DFT results

crystal; space group; case; measured; theory; result
Cs2AgAlF6; Fm-3m; -; -; r²SCAN+rVV10; "electron density-of-states effective mass 0.59 mₑ; density of states effective mass of holes m_dh 26.64 mₑ; smallest splitting between the lowest and next conduction bands near the conduction band minimum 3.23 eV; m*_e along the lightest axis 0.60 mₑ; effective electron mass m_n* in the direction of largest mass 0.60 mₑ; abs(E_c↑ − E_c↓) 0.00 eV"
Sr5Ta4O15; P-3m1; -; -; r²SCAN+rVV10; formation energy per atom -3.37 eV per atom
PtTlPb; F-43m; -; -; r2SCAN; calculated band gap 0.00 eV
PbB4O7; Pmn21; -; -; G0W0 with spin-orbit coupling; calculated band gap 6.13 eV
titanium monoboride; Pnma; -; density = 4.565 g/cm³ (X-ray density), cohesive energy = 279 kcal/mol (298 K); r2SCAN; "crystal density 4.60 g/cm^3; E_coh 6.33 eV per atom; N(E_F) 0.454 per eV per atom"
Zr4MoGe3; I4/mcm; (111) surface; -; r2SCAN; surface energy 1.92 J m⁻²
KBaHfWO6; F-43m; -; -; r2SCAN; formation energy per atom -2.96 eV per atom
Y3SiN4H; I4/mcm; (100) surface; -; r2SCAN; surface energy 1.77 J m⁻²
Fe2CoPb; Cmcm; -; -; r2SCAN; "Wulff-averaged surface energy 1.00 J m⁻²; flatness of the Wulff construction 1; elongation of the Wulff shape 1.57; sphericity (Wulff construction) 0.90; formation energy E_f of 5 nm NPs 0.380 eV per atom"
nickel pyrovanadate; P21/c; -; volume = 11.33 Å³/atom (diffraction); r²SCAN+rVV10; atomic volume 11.0 Å³/atom
Zn2SnSiN4; Pmn21; -; -; r²SCAN+rVV10; formation energy per atom -0.57 eV per atom
beta-lithium aluminate; -; -; -; r2SCAN; "shear modulus μ 63 GPa; E 156 GPa"